Task: estimate the DFT (r2SCAN) result for sodium aluminum sulfate (space group R-3, No. 148) (remark: without LO-TO splitting).
Answer: maximum zone-center phonon frequency (no LO-TO splitting) 1304 cm-1

Task: estimate the DFT (r2SCAN) result for Ti$_{4}$La$_{4}$SrO$_{15}$ (space group P-3c1, No. 165).
Answer: volumetric mass density 6.08 g/cm^3, energy above the convex hull of competing phases 9 meV per atom and cohesive energy 6.89 eV atom⁻¹

As measured, LaC2 (I4/mmm) has a volume of 16.95 Å³/atom (diffraction).
Task: estimate the DFT (r2SCAN) result for tetragonal lanthanum dicarbide (space group I4/mmm, No. 139).
Answer: average volume per atom 17.1 Å³ per atom

Q: What does a calculation of effective masses (r2SCAN on HSE06+D3's structure, without spin-orbit coupling) give for cubic cesium silver antimony chloride?
A: The effective hole mass m$_{h}$* along the direction of smallest mass is 0.43 m_0, the hole effective mass in the heaviest direction is 0.43 m_0, the VB1–VB2 splitting at the VBM is 1.36 eV, the minimum interband spacing to the next-higher band over near-edge electron states is 1.93 eV and the minimum energy spacing between the highest and second-highest valence bands near the band edge is 1.26 eV.

Q: What does DFT (r2SCAN) give for Ni$_{2}$La$_{3}$Ge$_{2}$P (space group R-3m, No. 166) (remark: the magnetic order is undecided)?
A: The maximum magnetic moment on an individual atom is 0.17 Bohr magnetons, the volume magnetization μ$_{0M}$ is 0.03 T, the modulus of the electron spin polarization P(E$_{F}$) is 45 % and the energy advantage of parallel spin alignment over the best alternative arrangement is 2 meV per magnetic atom.

Task: estimate the r2SCAN+rVV10 result for YInTeSe (space group R3m).
Answer: hole effective mass in the heaviest direction 0.30 m_0, VB1–VB2 splitting at the VBM 1.47 eV, minimum interband spacing to the next-higher band over near-edge electron states 0.36 eV, minimum energy spacing between the highest and second-highest valence bands near the band edge 1.37 eV and N$_{v}$*K* (electrons) 6.0

Task: estimate the r2SCAN+rVV10 result for phosphonitrilic chloride (space group Cmc2$_{1}$, No. 36).
Answer: theoretical band-gap energy 4.81 eV

Q: What does DFT (r2SCAN) give for Rb$_{3}$N$_{3}$F$_{2}$ (space group C2/m, No. 12)?
A: The formation enthalpy is -1.50 eV atom⁻¹.

Task: estimate the DFT (r2SCAN) result for aluminum monoselenide (space group Pnnm, No. 58).
Answer: Fröhlich polaron coupling constant α$_{h}$ of valence-band holes 1.04, hole Fröhlich polaron binding energy E$_{pol}$ 37.2 meV, ⟨ħω_LO⟩ 35 meV, clamped-ion dielectric constant ε$_{∞}$ for polaron modeling 6.02 and static dielectric constant ε$_{0}$ in the Fröhlich polaron model 8.7

Task: estimate the anisotropic Eliashberg theory in PBEsol result for AlBaSi (space group P-6m2, No. 187).
Answer: T$_{c}$ obtained by solving the anisotropic Eliashberg equations 3.7 K

Q: What does r2SCAN+rVV10 give for Cd$_{3}$Te$_{2}$I$_{2}$ (space group P-4m2, No. 115)?
A: The DOS effective mass of electrons m$_{de}$ is 0.17 m_0, the electron effective mass in the lightest direction is 0.17 m_0, the m*$_{e}$ along the heaviest axis is 0.20 m_0, the energy separation to the next conduction band at the CBM is 1.61 eV, the valence-band DOS effective mass is 1.80 m_0 and the effective hole mass m$_{h}$* along the direction of smallest mass is 0.64 m_0.

Task: estimate the BEEF-vdW result for LiCsTeO$_{3}$ (space group R3m, No. 160).
Answer: net magnetization 0.00 μB/atom

Task: estimate the anisotropic Eliashberg theory in PBEsol result for GaMoB (space group Cmcm, No. 63).
Answer: T$_{c}$ obtained by solving the anisotropic Eliashberg equations 0.0 K

Q: What does a learned potential, on a structure that the potential relaxed and DFT didn't give for NbTa$_{2}$As$_{2}$Se$_{5}$ (space group I-42m, No. 121)?
A: The equilibrium volume V$_{0}$ from ML force field relaxation only (no DFT relaxation) is 18.64 Å³ per atom, the MLFF formation energy E$_{form}$ of the MLFF-optimised structure without DFT re-optimisation is -0.771 eV atom⁻¹ and the energy relative to competing phases from a machine-learning potential, on a geometry optimized with the potential but not with DFT is 42 meV per atom.

Q: What does hybrid DFT (HSE06) give for AuCuRb$_{2}$Cl$_{6}$ (space group I4/mmm, No. 139)?
A: The theoretical band-gap energy is 0.62 eV.

Task: estimate the DFT (r2SCAN) result for MoNb$_{2}$C$_{3}$ (space group P6$_{3}$/mmc, No. 194).
Answer: average volume per atom 10.9 Å³ per atom